First-principles data

crystal	symmetry	case	observed	method	volume [Å³ per atom]
Cu	-	-	volume = 11.81 Å³/atom (diffraction)	SCAN	11.3
CaMgGe	F-43m, #216	-	-	vdW-DF-cx	25.7
B1 NaF	-	-	volume = 12.44 Å³/atom (303 K, diffraction)	SevenNet-l3i5 (machine-learned potential)	13.0
Si3Ge2C3	Cmm2, #35	-1.5% (001) biaxial strain	-	PBE	13.3
orthorhombic LaTiO3	-	-1.5% (001) biaxial strain	unstrained LaTiO3 (Pnma): volume = 12.52 Å³/atom (diffraction)	PBEsol	11.9
SrMg2N2	P-3m1, #164	-3.6% (0001) biaxial strain	-	MACE-MPA-0+D3(BJ) (machine-learned potential)	13.5
Na3HfF8	Cmcm, #63	-	-	PBE	16.2
Sc5InN6	Cmmm, #65	-	-	SevenNet-0 (machine-learned potential)	11.7
Al2O3	R-3, #148	-	Al2O3 (R-3c): volume = 8.48 Å³/atom (diffraction)	RPBE	9.3
PtCu4Al2	R3m, #160	+0.8% strain applied along the [0001] axis	-	PBEsol	13.2
SrCdO2	R-3m, #166	-	-	SevenNet-l3i5 (machine-learned potential)	15.5
PbZn2PSb	P4mm	at 4 GPa	-	r2SCAN	23.5